{"compound": "TaSe2", "space_group": "P63/mmc", "system": "nanosheet, 3-layer slab", "method": "PBE", "work function [eV]": 5.46, "measured": "TaSe2 (P63/mmc): work function = 5.5 eV (film, 4 layers, in-situ ultraviolet photoemission)"}
{"compound": "rutile-type IrO2(100) surface", "system": "17.9 Å thick", "method": "PBE", "work function [eV]": 6.12}
{"compound": "CoSi2", "system": "film with its surfaces parallel to the (110) planes, roughly 11 Å in thickness, outermost Si sites occupied by Pt", "method": "WC", "work function [eV]": 5.12}
{"compound": "NbMoSe4", "space_group": "Cm", "system": "nanosheet, 1-layer slab", "method": "LDA", "work function [eV]": 5.74}
{"compound": "TiCo6Ge6(10-11) surface", "space_group": "P6/mmm", "system": "11.4 Å thick", "method": "LDA", "work function [eV]": 4.82}
{"compound": "hexagonal MoP(11-20) surface", "system": "14.6 Å thick", "method": "PBEsol", "work function [eV]": 4.63}
{"compound": "Nb4S4TeSe3", "system": "sheet", "method": "PBEsol", "remark": "doubtful", "work function [eV]": 5.75}
{"compound": "Fe2Ni3(001) surface", "space_group": "Immm", "system": "6.3 Å thick", "method": "LDA", "work function [eV]": 4.55}
{"compound": "B2 PdCu(110) surface", "space_group": "Pm-3m", "system": "12.8 Å thick", "method": "r2SCAN", "work function [eV]": 5.04}
{"compound": "Pd6GeSi2(10-10) surface", "space_group": "P-62m", "system": "17.0 Å thick", "method": "PBEsol", "work function [eV]": 4.79}
{"compound": "Ru3Ni(110) surface", "space_group": "Pmmm", "system": "8.6 Å thick", "method": "PBE", "work function [eV]": 5.19}
{"compound": "1T-TiSe2", "space_group": "P-3m1", "system": "nanosheet, 5-layer slab", "method": "PBE+rVV10L", "work function [eV]": 5.36}
{"compound": "FeB-type TiSi(010) surface", "space_group": "Pnma", "system": "5.4 Å thick", "method": "PBEsol", "work function [eV]": 4.15}
{"compound": "HfTa2Si6", "space_group": "C222", "system": "(001) surface, 13.3 Å film", "method": "PBEsol", "work function [eV]": 4.23}
{"compound": "TiIn(11-20) surface", "space_group": "P-6m2", "system": "7.7 Å thick", "method": "PBEsol", "work function [eV]": 3.77}
{"compound": "delta′-NbN(10-10) surface", "system": "5.2 Å thick", "method": "optB88-vdW", "work function [eV]": 3.68, "measured": "NbN (phase not stated): work function = 3.92 eV"}